DFT results

PBEsol predicts that rhombohedral Fe<sub>6</sub>Co [R-3m, rhombohedral] (at 1.5 GPa) has a mean atomic volume of 10.9 Å³/atom. PET-OMat-S (machine-learned potential) gives tetragonal Sr<sub>3</sub>Fe<sub>2</sub>O<sub>4</sub>Cl<sub>2</sub> [I4/mmm, tetragonal] a mean atomic volume of 17.2 Å³/atom. rev-vdW-DF2 gives rhombohedral SrGe<sub>2</sub>P<sub>2</sub> [R-3m, rhombohedral] (-1.5% uniaxial strain along [0001]) a mean atomic volume of 22.0 Å³/atom. PET-OMat-S (machine-learned potential) predicts that tetragonal V<sub>3</sub>Ta<sub>5</sub> [P4/mmm, tetragonal] (+2% biaxial strain in the (001) plane) has a mean atomic volume of 16.7 Å³/atom. r2SCAN gives RbKCl2F12 [R-3] (-1% biaxial strain in the (11-20) plane) a mean atomic volume of 14.2 Å³/atom. r2SCAN+rVV10 predicts that La4PtO8 [Cmmm] has a mean atomic volume of 14.3 Å³/atom. PBEsol predicts that cubic La6GdSe8 [Fm-3m] ((001)-plane biaxial strain: -2.4%) has a mean atomic volume of 27.5 Å³/atom. HSE03 gives tetragonal Sr<sub>2</sub>PtAuAl<sub>12</sub> [I4/mmm, tetragonal] a mean atomic volume of 20.2 Å³/atom. PET-MAD-S 1.6 (machine-learned potential) predicts that SnGe4Si7 [P3m1] has a mean atomic volume of 22.1 Å³/atom. PET-OMat-S (machine-learned potential) gives orthorhombic Zn<sub>2</sub>Ni<sub>12</sub>CuAg [Cmmm, orthorhombic] a mean atomic volume of 11.5 Å³/atom. MACE-MPA-0 (machine-learned potential) gives cubic Nb<sub>3</sub>Sn (+0.8% uniaxial strain along [001]) a mean atomic volume of 19.1 Å³/atom. In experiments on unstrained Nb3Sn (Pm-3n), the volume is 18.33 Å³/atom (diffraction). HSE06 gives orthorhombic Cu<sub>2</sub>ZnSiSe<sub>4</sub> [Pmn2<sub>1</sub>, orthorhombic] a mean atomic volume of 21.5 Å³/atom. HSE06 predicts that cubic CdGa<sub>7</sub> [Fm-3m, cubic] has a mean atomic volume of 19.1 Å³/atom. WC predicts that hexagonal BaHgBi [P6<sub>3</sub>/mmc, hexagonal] has a mean atomic volume of 31.4 Å³/atom. HSE06 gives trigonal CsHgTlCl<sub>6</sub> [P312, trigonal] a mean atomic volume of 35.7 Å³/atom. r2SCAN gives Ti2VSi3 [Amm2] (+0.5% biaxial strain in the (010) plane) a mean atomic volume of 14.0 Å³/atom. rVV10 gives monoclinic ordered Al<sub>0.25</sub>Ga<sub>0.75</sub>SnS [Pm, monoclinic] (remark: doubtful: the cell's symmetry or starting geometry may have kept it from a lower structure) a mean atomic volume of 25.7 Å³/atom. PBEsol predicts that monoclinic Co<sub>3</sub>RuAg<sub>6</sub>Cu<sub>6</sub> [Pm, monoclinic] has a mean atomic volume of 13.4 Å³/atom. HSE06 gives Ba6CaAu [I4/mmm] a mean atomic volume of 54.3 Å³/atom. PBEsol predicts that monoclinic Cu<sub>2</sub>ZnSnS<sub>3</sub>Se [Cc, monoclinic] has a mean atomic volume of 20.3 Å³/atom. r2SCAN predicts that NiCu4 [P42/m] (at 12 GPa) has a mean atomic volume of 10.6 Å³/atom. LDA gives tetragonal MnPd<sub>2</sub>In [I4/mmm, tetragonal] a mean atomic volume of 15.0 Å³/atom. rev-vdW-DF2 gives trigonal PtZrSnSe<sub>6</sub> [P312, trigonal] a mean atomic volume of 25.4 Å³/atom. r2SCAN+rVV10 predicts that trigonal PoBiBr [P3m1, trigonal] has a mean atomic volume of 35.8 Å³/atom. r2SCAN gives Ba3SrNb2O9 [P63/mmc] a mean atomic volume of 16.6 Å³/atom. Experimentally, it has a volume of 16.33 Å³/atom (diffraction). MACE-MPA-0 (machine-learned potential) predicts that tetragonal ZrMoN<sub>2</sub> [P4/mmm, tetragonal] has a mean atomic volume of 11.3 Å³/atom. HSE06 gives tetragonal CaCoAs<sub>2</sub> [P4/nmm, tetragonal] (at 6 GPa) (remark: doubtful: the cells may be in different spin or electronic states, so their differences needn't come from the stated change) a mean atomic volume of 17.2 Å³/atom. PBEsol gives Ba2Zn7Cd [P-4m2] (+1% uniaxial strain along [110]) a mean atomic volume of 21.9 Å³/atom. rVV10 predicts that triclinic C<sub>14</sub>H<sub>10</sub>N<sub>4</sub>O<sub>4</sub> [P-1, triclinic] (at 2 GPa) has a mean atomic volume of 9.1 Å³/atom. Experimentally, C14H10N4O4 (P-1) at ambient pressure has a volume of 10.53 Å³/atom (298 K, diffraction). PBEsol predicts that Pb3MgS4 [P4/mmm] has a mean atomic volume of 24.0 Å³/atom. SevenNet-l3i5 (machine-learned potential) predicts that Zn4SSeTe2 [P-4m2] has a mean atomic volume of 25.6 Å³/atom. HSE06 gives orthorhombic SrCaZnP<sub>2</sub> [Cmc2<sub>1</sub>, orthorhombic] a mean atomic volume of 23.5 Å³/atom.